Computed values

ordered GaP0.4As0.4Sb0.2 (space group R3m) by DFT-PBEsol → lowest optical-branch frequency at the BZ center (negative for an imaginary mode) 38.32 cm-1
SrCa2Au3 (space group P4/mmm) by DFT-HSE06 → lowest optical-branch frequency at the BZ center (negative for an imaginary mode) 41.97 cm-1
ordered Zr4Al0.5In0.5 (space group P4/m) by MACE-MPA-0 (machine-learned potential) → Voigt–Reuss–Hill shear modulus 35.73 GPa, Young's modulus (Voigt–Reuss–Hill average) 95.31 GPa, ω_max(Γ) of the simulation cell 191.4 cm-1, energy of mixing ΔE_mix (reference states: Zr4Al and Zr4In, both in space group I4/m) -5.725 meV per atom, isotropic Poisson ratio (VRH) 0.334, longitudinal acoustic velocity (polycrystalline average) 4.655 km/s
clausthalite (PbSe), -1% biaxial strain parallel to (110) by r2SCAN+rVV10 → V/N 29 Å³ per atom; vs measured: unstrained PbSe (Fm-3m): volume 28.67 Å³/atom (298 K, diffraction)
Al2CO (space group P-4m2) by TM → effective mass of electrons 0.27 m_e
Sn6S3TeSe2 (space group Cm) by DFT-PBEsol → density 5.901 g cm⁻³, avg. NN distance rNN 2.889 angstrom, lattice constant a 7.219 angstrom, lattice parameter b 12.57 angstrom, c-axis lattice parameter 7.211 angstrom, ∠(a, c) of the conventional cell 109.8 deg
Ti2VAu (space group Ama2) by DFT-PBEsol → heat of formation -0.3 eV atom⁻¹
Ta2CrFe (space group Fm-3m), +3% biaxial strain parallel to (001) by DFT (LDA) → N(E) within ~0.2 eV of EF 0.611 states/eV per atom, ⟨vF⟩ 2.642 10⁵ m/s, energy relative to the unstrained structure 39.55 meV per atom, average in-plane normal stress (+ tensile, − compressive) 14.83 GPa